Computed values

[r2SCAN] ZrSi (Cmmm): lowest optical phonon frequency at Γ (imaginary shown as negative) = 115.5 cm⁻¹
[PBE] LiPd (P6̄m2): lowest optical phonon frequency at Γ (imaginary shown as negative) = 193.3 cm⁻¹
[LDA] rutile GeO₂: lowest optical phonon frequency at Γ (imaginary shown as negative) = 154.1 cm⁻¹, mean high-frequency relative permittivity = 4.271, polarization-averaged long-wavelength refractive index = 2.067 [lab value: electronic permittivity 4.4 (along c), refractive index 2.05 (tetragonal, rutile)]
[optB88-vdW] HfCuAl (F4̄3m): lowest optical phonon frequency at Γ (imaginary shown as negative) = 205.5 cm⁻¹
[PBE] Ge3Sn3N8 (P-6): lowest optical phonon frequency at Γ (imaginary shown as negative) = -73.82 cm⁻¹
[EAM (force field)] Fe₇Ni (C2/m): lowest optical phonon frequency at Γ (imaginary shown as negative) = 63.15 cm⁻¹
[PBE+D3(BJ)] ZrTiS4 (P-3m1), +3% biaxial strain in the (0001) plane: lowest optical phonon frequency at Γ (imaginary shown as negative) = 12.20 cm⁻¹
[PBE] ZnSiO₃ (Pmn2₁): lowest optical phonon frequency at Γ (imaginary shown as negative) = -58.83 cm⁻¹
[r2SCAN] Sc₄InAlN₆ (C2/m), [001] axis strained by +2%, remaining dimensions unchanged: lowest optical phonon frequency at Γ (imaginary shown as negative) = 133.2 cm⁻¹, mean high-frequency relative permittivity = 8.163, polarization-averaged long-wavelength refractive index = 2.857
[LDA] open-framework Si (Si24) (Cmcm), -2.25% biaxial strain in the (001) plane: lowest optical phonon frequency at Γ (imaginary shown as negative) = 14.87 cm⁻¹
[MACE-MPA-0 (machine-learned potential)] TaP (I4₁md): lowest optical phonon frequency at Γ (imaginary shown as negative) = 102.2 cm⁻¹
[PBE] rock-salt AgCl (Fm-3m), -3% biaxial strain in the (111) plane: lowest optical phonon frequency at Γ (imaginary shown as negative) = 91.44 cm⁻¹, mean high-frequency relative permittivity = 5.024, polarization-averaged long-wavelength refractive index = 2.241, double refraction (n_e − n_o) = 0.056 [lab value: unstrained AgCl (NaCl type, Fm-3m): electronic permittivity 4 (infrared reflectivity oscillator fit); unstrained AgCl (chlorargyrite, Fm-3m): refractive index 2.096 (at 486 nm)]
[PET-OMat-S+D3(BJ) (machine-learned potential)] Al₄Se₃S (P3m1), in the Ga₄Se₃S lattice: lowest optical phonon frequency at Γ (imaginary shown as negative) = 26.91 cm⁻¹
[GFN1-xTB (tight binding)] VMo₃S₆Se₂ (Pm) (remark: doubtful: it relaxed to a cell whose proportions differ from the given one's by over 8%): lowest optical phonon frequency at Γ (imaginary shown as negative) = 11.95 cm⁻¹
[LDA] BiCuSeO (P4/nmm), under 10 GPa pressure: lowest optical phonon frequency at Γ (imaginary shown as negative) = 69.07 cm⁻¹
[PBEsol] TiSi (P4/nmm): lowest optical phonon frequency at Γ (imaginary shown as negative) = -92.89 cm⁻¹
[PET-OMat-S (machine-learned potential)] MnIn2O4 (Fd-3m), -1.5% biaxial strain in the (001) plane: lowest optical phonon frequency at Γ (imaginary shown as negative) = 77.63 cm⁻¹
[MACE-MPA-0 (machine-learned potential)] CuAuSn6Bi2 (C2): lowest optical phonon frequency at Γ (imaginary shown as negative) = 25.05 cm⁻¹
[PBEsol] Zr₃N₄ (Fd3̄m): lowest optical phonon frequency at Γ (imaginary shown as negative) = 79.60 cm⁻¹, double refraction (n_e − n_o) = 0.000
[PBEsol] WSiGe (P3₂12), +0.75% uniaxial strain parallel to [0001]: lowest optical phonon frequency at Γ (imaginary shown as negative) = 128.3 cm⁻¹
[PBEsol] Sn3Al (P4/mmm): lowest optical phonon frequency at Γ (imaginary shown as negative) = 48.84 cm⁻¹
[PBE] GaBNP (P3m1), at 15 GPa: lowest optical phonon frequency at Γ (imaginary shown as negative) = 151.1 cm⁻¹
[PBE+D3(BJ)] AgAsNF (R3m), in the NaAsNF lattice: lowest optical phonon frequency at Γ (imaginary shown as negative) = 51.11 cm⁻¹, mean high-frequency relative permittivity = 10.55, polarization-averaged long-wavelength refractive index = 3.248
[PET-OMAD-S (machine-learned potential)] In2Al2NSb3 (R3m): lowest optical phonon frequency at Γ (imaginary shown as negative) = -157.8 cm⁻¹